Computed values

hexagonal CoSn$_{8}$ in P-62m; vdW-DF2; average volume per atom 30.9 Å³/atom
monoclinic Hf$_{2}$Co$_{3}$Ni$_{4}$ in C2/m, ε$_{biax}$ = -0.8% in the (010) plane; SevenNet-l3i5 (machine-learned potential); average volume per atom 12.7 Å³/atom
rhombohedral Nb$_{3}$Ru$_{4}$In in R-3m; r2SCAN+D3(BJ)-ATM; average volume per atom 15.8 Å³/atom
Cu2HgSiSeTe3 in Cm; PBEsol; average volume per atom 26.0 Å³/atom
trigonal HfZrVS$_{6}$ in P312; vdW-DF-C09; average volume per atom 19.8 Å³/atom
orthorhombic PdPtNi$_{4}$B$_{2}$ in Amm2, ε$_{biax}$ = +1.6% in the (001) plane; HSE06 (remark: doubtful: it relaxed to a cell whose proportions differ from the given one's by over 8%); average volume per atom 10.5 Å³/atom
orthorhombic SPF$_{3}$ in Pnma; r2SCAN+D3(BJ); average volume per atom 18.1 Å³/atom
cubic phosphorus (P) in Pa-3; r2SCAN+D3(BJ); average volume per atom 35.0 Å³/atom; vs experimental value: P (Cmce): volume = 19.03 Å³/atom (293 K, diffraction)
CaTaNO₂ in P4mm; HSE06; average volume per atom 13.4 Å³/atom
cubic cesium hexafluorostannate (Cs$_{2}$SnF$_{6}$) in Fm-3m; LDA; average volume per atom 18.8 Å³/atom
LiVC2O6 in R-3; r2SCAN; average volume per atom 9.2 Å³/atom
tetragonal Fe$_{3}$Ni$_{2}$ in P4/mmm, +1.6% strain applied along the [100] axis; MACE-MPA-0 (machine-learned potential); average volume per atom 11.6 Å³/atom
rhombohedral MnPtS$_{2}$ in R-3m; PET-OMat-S (machine-learned potential); average volume per atom 15.9 Å³/atom
InGa4N5 in Cm; MACE-MPA-0 (machine-learned potential); average volume per atom 12.4 Å³/atom
MnP-type nickel germanide, -1.5% strain applied along the [001] axis; r2SCAN; average volume per atom 13.2 Å³/atom; vs experimental value: unstrained NiGe (Pnma): volume = 13.40 Å³/atom (diffraction)
rhombohedral Mg$_{4}$Pt$_{2}$Ag in R-3m; r2SCAN; average volume per atom 17.9 Å³/atom